Calculated properties

Q: What does PET-OMat-S (machine-learned potential) give for TiNiAl2 (space group No. 123)?
A: The average volume per atom is 14 Å^3/atom.

Task: estimate the WC result for SnCdHgZnS4 (space group No. 6).
Answer: electron effective mass 0.41 mₑ

Q: What does DFT-HSE06 give for Ta2NbSi3C6 (space group No. 156)?
A: The formation enthalpy is 0.0 eV/atom.

Q: What does WC give for LiGaC (space group No. 216)?
A: The electron effective mass is 0.29 mₑ.

Task: estimate the DFT (LDA) result for FePtNi2 (space group No. 123).
Answer: formation enthalpy -0.1 eV/atom

Q: What does MS2 give for HfGeN2O (space group I4mm) (remark: doubtful: the gap is so narrow that the bands may be crossed or inverted)?
A: The computed min. direct gap is 1.014 eV.

Task: estimate the PET-OMAD-S+D3(BJ) (machine-learned potential) result for GaBrI2 (space group No. 12) (external pressure of 1.5 GPa).
Answer: wavenumber of the lowest-lying optical phonon at the Brillouin zone centre (negative if imaginary) 22.86 cm-1

Task: estimate the PET-OMat-S (machine-learned potential) result for Li2CdI4 (space group No. 12).
Answer: wavenumber of the lowest-lying optical phonon at the Brillouin zone centre (negative if imaginary) 27.73 cm-1

Task: estimate the DFT-PBEsol result for MgTiF6 (space group No. 12).
Answer: static k value 6

Task: estimate the DFT-PBEsol result for MgLu2TiO6 (space group No. 148).
Answer: static k value 28

Task: estimate the r2SCAN+D3(BJ) result for SbS2 (space group P21).
Answer: volumetric mass density 4.289 g cm⁻³, average nearest-neighbor distance 2.317 Å, cell length a 7.208 Å, b-axis length 10.33 Å, cell parameter along the c axis 8.058 Å and conventional unit-cell parameter β 106.3 degrees

Q: What does DFT-HSE06 give for Na3H2F (space group Immm)?
A: The computed min. direct gap is 6.187 eV, the orientationally averaged effective hole mass (harmonic average) is 1.574 mₑ, the Voigt–Reuss–Hill shear modulus is 23.64 GPa, the Hill Young's modulus EH is 56.39 GPa, the Voigt-Reuss-Hill Poisson ratio ν_VRH is 0.193 and the polycrystalline longitudinal sound velocity is 5.765 km/s.

Task: estimate the DFT (LDA) result for Li2SiSe3 (space group Imm2).
Answer: orientationally averaged effective hole mass (harmonic average) 0.798 mₑ

Q: What does DFT-HSE06 give for MgZnO2 (space group No. 160) (biaxial ε∥ = -1%, (0001) plane)?
A: The computed min. direct gap is 3.197 eV.
In the lab, MgZnO2 (alloy, P63mc) shows a band gap of 4.5 eV (film).

Q: What does QSGW give for Hf2P2Se (space group P-3m1)?
A: The computed min. direct gap is 1.204 eV.

Task: estimate the vdW-DF-cx result for NOIF4 (space group No. 108) (external pressure of 3 GPa) (remark: without LO-TO splitting).
Answer: highest-frequency Γ mode without LO–TO splitting 2050 cm-1